{"compound": "Mg6SnZnSe8", "space_group": "No. 12", "system": "-3% biaxial strain in the (001) plane", "method": "GLLB-SC", "hole mass (harmonic mean over directions) [m_e]": 0.593}
{"compound": "Al7As4Sb3", "space_group": "R3m", "method": "revTPSS", "hole mass (harmonic mean over directions) [m_e]": 0.279}
{"compound": "ScGaO3", "space_group": "No. 8", "system": "-2.4% biaxial strain in the (010) plane", "method": "r²SCAN+D3(BJ)", "remark": "doubtful", "hole mass (harmonic mean over directions) [m_e]": 1.958}
{"compound": "ordered Ga0.75Al0.25Sb", "space_group": "No. 160", "method": "PET-OMAD-S (machine-learned potential)", "formation energy [eV per atom]": -0.1}
{"compound": "ScBa2NbO6", "space_group": "No. 123", "system": "+4.5% biaxial strain in the (001) plane", "method": "GGA-PBEsol", "volume [Å³ per atom]": 15}
{"compound": "ordered Zn3Ga0.5Al1.5O6", "space_group": "No. 8", "system": "-1% uniaxial strain along [001]", "method": "GGA-PBE", "hole mass (harmonic mean over directions) [m_e]": 1.208, "energy relative to the unstrained cell [meV/atom]": 0.429, "uniaxial stress, positive in tension [GPa]": -1.257}
{"compound": "BiTeCl", "space_group": "No. 186", "system": "+1.5% uniaxial strain along [0001], other dimensions held", "method": "r²SCAN+D3(BJ)", "hole mass (harmonic mean over directions) [m_e]": 0.842, "energy relative to the unstrained cell [meV/atom]": 0.519, "uniaxial stress, positive in tension [GPa]": 0.326}
{"compound": "ordered Sc0.5In0.5N", "space_group": "No. 47", "method": "r²SCAN", "remark": "doubtful: it includes the strain energy of another functional's geometry", "energy relative to the Pmm2 order [meV/atom]": -15.21}
{"compound": "ordered GaSe0.75S0.25", "space_group": "No. 8", "method": "r²SCAN+D3(BJ)", "remark": "doubtful", "mean electron effective mass [electron masses]": 0.39}
{"compound": "Zr3HfO8", "space_group": "P-43m", "method": "PBEsol+U", "remark": "doubtful", "hole mass (harmonic mean over directions) [m_e]": 2.542}
{"compound": "Ga2NAs", "space_group": "No. 156", "method": "revTPSS", "volume [Å³ per atom]": 17}
{"compound": "ordered W0.5Mo0.5Al5", "space_group": "No. 149", "system": "at 8 GPa", "method": "RPBE+SOC", "density of states within about 0.4 eV of the Fermi level [states/eV per atom]": 0.186}
{"compound": "ordered YSc0.5In0.5N2", "space_group": "No. 12", "method": "LDA", "volume [Å³ per atom]": 13}
{"compound": "simple cubic As", "method": "LDA (VWN)", "mean Fermi velocity [10⁵ m/s]": 16.76}
{"compound": "PbZrO3", "space_group": "Amm2", "system": "+0.8% biaxial strain in the (001) plane", "method": "CHGNet 0.3.0+D3(BJ) (machine-learned potential)", "volume [Å³ per atom]": 15, "experiment": "unstrained PbZrO3 (Amm2): volume = 14.36 Å³/atom (diffraction)"}
{"compound": "Na2HgI4", "space_group": "I-4", "system": "+2% biaxial strain in the (001) plane, other dimensions held", "method": "r²SCAN", "calculated band gap [eV]": 2.7}
{"compound": "rock-salt ScN", "method": "GGA-PBEsol", "formation energy [eV per atom]": -2.1, "experiment": "formation enthalpy = -75 kcal/mol (298 K)"}
{"compound": "rutile TiO2", "space_group": "P42/mnm", "system": "+2% uniaxial strain along [001]", "method": "Buckingham (force field)", "energy relative to the unstrained cell [meV/atom]": 4.496, "uniaxial stress, positive in tension [GPa]": 7.117}
{"compound": "ordered Sb0.5As1.5In", "space_group": "No. 187", "method": "GGA-PBE", "lattice constant a [Å]": 3.991, "lattice constant c [Å]": 10.72, "density [g/cm³]": 6.471, "mean distance to the nearest neighbour [Å]": 2.901}
{"compound": "1T-SnSe2", "space_group": "P-3m1", "system": "+4.5% shear strain between [1-100] and [11-20]", "method": "LDA", "calculated band gap [eV]": 0.0, "experiment": "unstrained SnSe2 (P-3m1): band gap = 1.2 eV (300 K, optical absorption)"}
{"compound": "ordered Ge0.7Si0.3", "space_group": "No. 160", "system": "-1.6% biaxial strain in the (10-10) plane", "method": "GGA-PBE", "volume [Å³ per atom]": 22}
{"compound": "InAl2As3", "space_group": "No. 119", "method": "GGA-PBEsol", "formation energy [eV per atom]": -0.3}
{"compound": "HfSnS2Se2", "space_group": "P3m1", "method": "GW (G₀W₀@PBE)", "calculated band gap [eV]": 1.4}
{"compound": "LuAlO3", "space_group": "No. 161", "method": "MACE-MPA-0+D3(BJ) (machine-learned potential)", "remark": "doubtful", "volume [Å³ per atom]": 10}